Calculated properties

compound  space group  case  expt.  theory  remark  result
MgS2  R-3m  -  -  PBEsol  doubtful: it relaxed to a cell whose proportions differ from the given one's by over 8%  average volume per atom 20.3 Å³/atom
InGa3P3Sb  R3m  biaxial ε∥ = +0.5%, (0001) plane  -  r2SCAN+SOC  -  ΔE vs. the undeformed cell 0.570 meV atom⁻¹; average in-plane stress (tensile positive) 0.764 GPa
Ti3TaNb2W3Al3  Imm2  -  -  r2SCAN  -  lowest Γ-point phonon frequency excluding acoustic modes (imaginary reported as negative) 86.86 1/cm
AlTiTa  P4/nmm  fixed MgTiTa cell  -  SG4  -  mean density of states in a window of roughly ±0.2 eV centred on EF 1.127 states/eV per atom
nickel oxide  R-3m  -2% [1-100] uniaxial strain  -  PBEsol  -  total magnetic moment per atom 0.00 μB/atom
thortveitite (scandium disilicate)  C2/m  -  volume = 11.47 Å³/atom (diffraction)  PBEsol  -  average volume per atom 11.5 Å³/atom
RbVCl3  P63/mmc  -  ordered moment = 2.31 μB (for V, neutron diffraction)  r2SCAN  not the ground state; doubtful: the run may have ended in a false, metastable or unconverged electronic or spin state  largest normal-mode wavenumber at the simulation cell's Brillouin-zone center 307.0 1/cm; maximum spin magnetic moment on a single atom 1.964 μ_B
SrAg2Se2  P-3m1  -  -  LDA  -  enthalpy of formation -0.89 eV per atom
SnTiO3  P21/m  -  -  PET-OMAD-S (machine-learned potential)  -  average volume per atom 14.1 Å³/atom
GaB4P4Sb  I-4  -  -  r2SCAN  without LO-TO splitting  highest optical phonon frequency at Γ 736 1/cm
YAlO3  Pnma  -  refractive index = 1.95 (298 K, Ce-activated)  HSE06+BSE  -  refractive index n at 589 nm with electron-hole interaction 2.032
CsSnFBr2  P21/m  1.5 GPa  -  r2SCAN  -  lowest Γ-point phonon frequency excluding acoustic modes (imaginary reported as negative) 29.16 1/cm